Calculated properties

* C17H10N5O8Se4 [P-1]: r2SCAN+D3(BJ) computed direct gap Eg,dir 0.915 eV
* Sc6YInAl4N12 [Cm]: HSE06 hybrid DFT computed direct gap Eg,dir 3.796 eV
* HP1-SiS2: r2SCANh computed direct gap Eg,dir 4.473 eV
* MgAuCl3 [R-3]: HSE06 hybrid DFT computed direct gap Eg,dir 3.742 eV
* ordered GeSe0.25Te0.75 [Pmc21], ε_biax = +3% in the (001) plane: GW (G₀W₀@r2SCAN) computed direct gap Eg,dir 0.785 eV
* francium potassium gallium chloride Fr2KGaCl6 [Fm-3m]: HSE06 hybrid DFT computed direct gap Eg,dir 4.811 eV, optical transition energy (median) 11.38 eV
* Ga7P6Sb [R3m]: HSE06 hybrid DFT computed direct gap Eg,dir 0.635 eV
* Sn3Zn3Se4Te2 [P3m1]: M08-SO (remark: doubtful) computed direct gap Eg,dir 2.041 eV
* Sn4Pb6Se4TeS5 [Pm]: HSE06 hybrid DFT computed direct gap Eg,dir 0.651 eV
* rock-salt BaO [Fm-3m], +1.5% shear strain between [001] and [110]: GLLB-SC computed direct gap Eg,dir 4.569 eV; vs experiment: unstrained BaO (NaCl type, Fm-3m): smallest direct gap = 3.98 eV (single crystal, 2 K, direct gap at X point)
* Cd3ZnSe3Te [Pmm2]: r2SCAN meta-GGA computed direct gap Eg,dir 0.933 eV
* ordered Cd0.375Hg0.625O [P1], at a pressure of 8 GPa: evGW0@PBEsol computed direct gap Eg,dir 1.385 eV
* ordered HfTe0.75Se1.25 [Pm]: GGA-PBEsol (remark: doubtful: the gap is so narrow that the bands may be crossed or inverted) computed direct gap Eg,dir 0.190 eV
* perovskite BiSrO3, +0.75% [100]/[010] shear strain: B3LYP computed direct gap Eg,dir 2.672 eV
* C2N2 [Pbca], +1% biaxial strain in the (001) plane: GW (G₀W₀@r2SCAN) computed direct gap Eg,dir 9.112 eV
* C10H6Ga2F4N4 [C2/m], +1.5% uniaxial strain along [001]: r2SCAN+rVV10 computed direct gap Eg,dir 4.186 eV
* GaRb6BAs4 [C2]: GGA-PBEsol computed direct gap Eg,dir 1.350 eV
* barium tin telluride Ba2SnTe3 [C2/c], ε_biax = -0.75% in the (001) plane: HSE06 hybrid DFT computed direct gap Eg,dir 2.308 eV, E_strain 0.272 meV/atom, direction-averaged in-plane stress σip (positive for tension) -0.466 GPa
* potassium silver hydride K3AgH4 [Imm2]: N12-SX computed direct gap Eg,dir 2.953 eV
* Ag2SrSeTe [P3m1], ε_biax = +1.5% in the (10-10) plane: HSE06 hybrid DFT computed direct gap Eg,dir 1.108 eV, E_strain 2.795 meV/atom, direction-averaged in-plane stress σip (positive for tension) 1.083 GPa
* strontium lutetium niobium oxide Sr2LuNbO6 [C2/m]: HSE06 hybrid DFT computed direct gap Eg,dir 4.941 eV
* BiInTlLaSe4 [P2/m]: GGA-PBEsol (remark: doubtful: the gap is so narrow that the bands may be crossed or inverted) computed direct gap Eg,dir 1.046 eV
* yttrium gallium aluminum nitride YGaAl2N4 [C2/m]: DD-PBE0 computed direct gap Eg,dir 2.972 eV
* Cd3S2Te [Cm], +4.5% biaxial strain parallel to (001), zero out-of-plane strain: GW (G₀W₀@PBEsol) computed direct gap Eg,dir 0.923 eV
* CS2 [P42/mnm], at a pressure of 1 GPa: HSE06+D3 computed direct gap Eg,dir 3.713 eV
* In2Si2O7 [Fd-3m], at a pressure of 15 GPa: RS-DDH computed direct gap Eg,dir 5.496 eV
* indium sulfide In6S7 [P21/m], ε_biax = -2.25% in the (010) plane: HSE06 hybrid DFT computed direct gap Eg,dir 0.601 eV; vs experiment: unstrained In6S7 (P21/m): band gap = 0.64 eV (single crystal, electrical conductivity and Hall coefficient against temperature)
* scandium indium lead chloride ScInPbCl6 [P312], [0001] axis strained uniaxially by +0.5%: HSE06 hybrid DFT computed direct gap Eg,dir 4.437 eV
* TlAg2BiCl6 [R-3]: HSE06 hybrid DFT computed direct gap Eg,dir 4.080 eV
* YI3O9 [P21/c]: GGA-PBEsol computed direct gap Eg,dir 3.112 eV
* Ti2Sn3S4Se6 [P3m1]: HSE06+D3(BJ) computed direct gap Eg,dir 0.502 eV
* Sn2ZnCdTe4 [P3m1]: DFT-LDA (remark: doubtful: the gap is so narrow that the bands may be crossed or inverted) computed direct gap Eg,dir 0.315 eV